Computed values

We ran DFT-r2SCAN on V2CAl [R-3m] (on the lattice of V2CSn) and found that its phonon-induced electrical resistivity parallel to the basal plane at 300 K is 60.66 uOhm cm, its phonon resistivity ρph parallel to c at T = 300 K is 68.51 uOhm cm, its total EPC strength λ is 0.879 and its electronic mean free path at T = 300 K is 1.913 nm. Experiment gives unstrained V2CAl (P63/mmc) a resistivity of 80 μΩ cm (polycrystal, 295 K, four-probe) and a resistivity of 25 μΩ cm (300 K).
When hexagonal Ti4AuInC2 [P-6m2] is calculated with DFT-r2SCAN (remark: doubtful), the phonon-induced electrical resistivity parallel to the basal plane at 300 K is 47.16 uOhm cm, the phonon resistivity ρph parallel to c at T = 300 K is 153.0 uOhm cm, the total EPC strength λ is 1.974 and the electronic mean free path at T = 300 K is 4.067 nm.
We ran DFT-r2SCAN on trigonal Ti3MoC2As2 [P3m1] (remark: doubtful) and found that its phonon-induced electrical resistivity parallel to the basal plane at 300 K is 46.82 uOhm cm, its phonon resistivity ρph parallel to c at T = 300 K is 44.60 uOhm cm, its total EPC strength λ is 0.164 and its electronic mean free path at T = 300 K is 10.20 nm.
When tetragonal TaZnAl2 [I-4m2] (on the lattice of WZnAl2) is calculated with DFT-PBEsol, the phonon-induced electrical resistivity parallel to the basal plane at 300 K is 13.04 uOhm cm, the phonon resistivity ρph parallel to c at T = 300 K is 11.16 uOhm cm, the total EPC strength λ is 0.210 and the electronic mean free path at T = 300 K is 13.12 nm.
We ran DFT-r2SCAN on HfNb2Pt [P42/mmc] and found that its phonon-induced electrical resistivity parallel to the basal plane at 300 K is 57.05 uOhm cm, its phonon resistivity ρph parallel to c at T = 300 K is 29.32 uOhm cm, its total EPC strength λ is 0.421 and its electronic mean free path at T = 300 K is 4.508 nm.
We ran DFT-r2SCAN on Hf3NbCN3 [P3m1] (on the lattice of Hf3ZrCN3) and found that its phonon-induced electrical resistivity parallel to the basal plane at 300 K is 141.0 uOhm cm, its phonon resistivity ρph parallel to c at T = 300 K is 50.87 uOhm cm, its total EPC strength λ is 0.874 and its electronic mean free path at T = 300 K is 3.229 nm.
We ran DFT-r2SCAN on tetragonal BaRuNiGe2 [I-4m2] and found that its phonon-induced electrical resistivity parallel to the basal plane at 300 K is 31.52 uOhm cm, its phonon resistivity ρph parallel to c at T = 300 K is 18.08 uOhm cm, its total EPC strength λ is 0.182 and its electronic mean free path at T = 300 K is 12.07 nm.
When tetragonal MgZnGaAl2 [I4mm] is calculated with DFT-r2SCAN, the phonon-induced electrical resistivity parallel to the basal plane at 300 K is 7.149 uOhm cm, the phonon resistivity ρph parallel to c at T = 300 K is 22.12 uOhm cm, the total EPC strength λ is 0.412 and the electronic mean free path at T = 300 K is 15.75 nm.